Calculated properties

[rev-vdW-DF2] CaN2 [I4/mmm, #139]: computed band gap E_g = 0.0 eV
[GFN1-xTB (tight binding)] WSe2, ultrathin sheet: computed band gap E_g = 0.0 eV
[DFT (PBEsol)] CdBa2Ge2O7 [P-42_1m, #113]: computed band gap E_g = 2.9 eV
[DFT (PBE)] Ga4Ta2ScYAs4 [C222, #21]: computed band gap E_g = 0.0 eV
[PBE+D3+SOC] AlBAs2 [P-6m2, #187]: computed band gap E_g = 0.0 eV
[DFT (r2SCAN)] GaAlNAs [P3m1], -2% biaxial strain in the (0001) plane: computed band gap E_g = 0.0 eV
[hybrid DFT (HSE06)] ZrHf3S8 [P-3m1, #164], same cell size and shape as Hf3TiS8: computed band gap E_g = 1.5 eV
[r²SCAN+rVV10] ReSSe [P-3m1], +2% biaxial strain in the (0001) plane: computed band gap E_g = 0.0 eV [experimental value: unstrained ReSSe (alloy, P-1): optical gap 1.39 eV (exciton peak in optical absorption)]